First-principles data

Formula  Space group  Case  Functional  Remark  Result  lab value
hexagonal La2O2S  -  biaxial ε_∥ = +0.75%, (0001) plane  PBE  -  cell length a 4.093 Å; lattice constant c 6.918 Å; mass per unit volume 5.655 g/cm^3; average distance from each atom to its closest neighbor 2.536 Å; distance from sulfur to the closest atom in its first coordination shell 3.058 Å; maximum first-shell S–neighbour separation r_max 3.058 Å  unstrained La2O2S (hexagonal, P-3m1): a = 4.052, c = 6.946 Å (powder, XRD Rietveld refinement), density = 5.81 g/cm³
3R-WS2  R3m  -  GW (G0W0 from PBE)  -  calculated electronic band gap 1.3 eV  optical gap = 2.07 eV (3R)
rhombohedral Sb  R-3m  +2.25% biaxial strain in the (0001) plane, other dimensions held  WC  without LO-TO splitting  ω_max(Γ) 136 cm⁻¹  Sb (R-3m): highest zone-centre phonon = 150 cm⁻¹ (at room temperature, by Raman spectroscopy, on crystalline antimony of 99.999% purity)
trigonal NTiW  P31m  biaxial ε_∥ = -1.2%, (0001) plane  r2SCAN  -  density of electronic states g(E) within roughly 0.2 eV on either side of the Fermi level 0.384 states/eV per atom  -
monoclinic Al5Cu2IrNi2  Cm  biaxial ε_∥ = +2%, (001) plane  PBE  -  density of electronic states g(E) within roughly 0.2 eV on either side of the Fermi level 0.371 states/eV per atom; E_strained − E_unstrained 8.724 meV/atom; mean biaxial stress (tension positive) 4.895 GPa  -
monoclinic B4CoMn3  Pm  -  PET-OMat-S (machine-learned potential)  without LO-TO splitting  ω_max(Γ) 744 cm⁻¹  -
orthorhombic K3Nb2O9Ta  Amm2  biaxial ε_∥ = +3%, (100) plane  MACE-MPA-0 (machine-learned potential)  -  average volume per atom 14 A^3/atom  -
rhombohedral Al3GaS6  R3  uniaxially strained by +0.75% along [0001]  PBEsol  -  average volume per atom 17 A^3/atom  -
BCGaO  -  2D slab, lattice parameters set to AlBCO values  PBEsol  without LO-TO splitting  ω_max(Γ) 1054 cm⁻¹  -
rhombohedral AgF2I2Y  R3m  -  PBE+D3(BJ)  -  mass per unit volume 5.064 g/cm^3; average distance from each atom to its closest neighbor 2.505 Å; cell length a 4.220 Å; average distance from the Ag site to its 6 nearest neighbors 2.930 Å  -
A-type Eu2O3  P-3m1  -  PBE  -  net magnetic moment μ 2.4 μB/atom  -
orthorhombic Cl2OSr2  Cmmm  -  LDA  -  conduction-band effective mass 0.59 m0  -
monoclinic Al3InO8Sn2  Cm  -  PBEsol  -  ΔH_f -2.2 eV atom⁻¹  -
Al3Ga3N4As2  P3m1  -  PBEsol  -  mass per unit volume 4.839 g/cm^3; average distance from each atom to its closest neighbor 1.998 Å; cell length a 3.386 Å; lattice constant c 17.14 Å; mean first-shell distance ⟨R⟩ for the Al site 1.975 Å  -
hexagonal ReS2Se2W  P-6m2  -  PBE+D3(BJ)  -  net magnetic moment μ 0.1 μB/atom  -
cubic AlSb  Pa-3  -  PET-MAD-S 1.6 (machine-learned potential)  -  energy relative to the P1 phase -248.8 meV/atom  -
monoclinic B7Hf6Ta  C2/m  -  PBE  -  mass per unit volume 11.41 g/cm^3; average distance from each atom to its closest neighbor 2.374 Å; cell length a 11.24 Å; b-axis lattice constant 3.390 Å; lattice constant c 10.18 Å; conventional unit cell angle β 95.61 °  -
trigonal O3ScY  P3m1  -  MACE-MPA-0 (machine-learned potential)  -  ΔH_f -3.6 eV atom⁻¹  -
NaCl-type BrLi  -  -  r2SCAN  -  Poisson's ratio (Hill) 0.228; polycrystalline P-wave velocity 3.915 km/s; v_t (polycrystal) 2.325 km/s; Debye temperature from elastic wave velocities 278.9 K  Poisson's ratio = 0.255 (NaCl structure, polycrystal, 298 K, Voigt-Reuss-Hill average of single-crystal constants, from single-crystal elastic constants), longitudinal speed of sound = 3.62 km/s (298 K), transverse speed of sound = 2.072 km/s (isotropic speed), Debye temperature = 250.6 K (rock salt, 295 K, from elastic constants, Hill average of room-temperature elastic constants)
rhombohedral AsBPSb  R3m  -  PBE+D3  -  total DOS at the Fermi energy 0.191 states/eV per atom; Fermi-surface average of v_F 6.252 10⁵ m/s  -
YGa3N4  Pc  -  PBE  -  average distance from the Y site to its 4 nearest neighbors 2.230 Å  -
tetragonal CsGaO6Re2  P4/mmm  -  MACE-MPA-0 (machine-learned potential)  -  bulk modulus 148 GPa  -
rhombohedral GaO3Sc  R32  -  PBEsol  -  mass per unit volume 5.058 g/cm^3; average distance from each atom to its closest neighbor 1.994 Å; cell length a 5.154 Å; lattice constant c 13.93 Å; average distance from the Sc site to its 6 nearest neighbors 2.111 Å  -
cubic Cr3Si  Pm-3n  -  MACE-MPA-0 (machine-learned potential)  -  ΔH_f -0.3 eV atom⁻¹  formation enthalpy = -140 kJ/mol (298 K)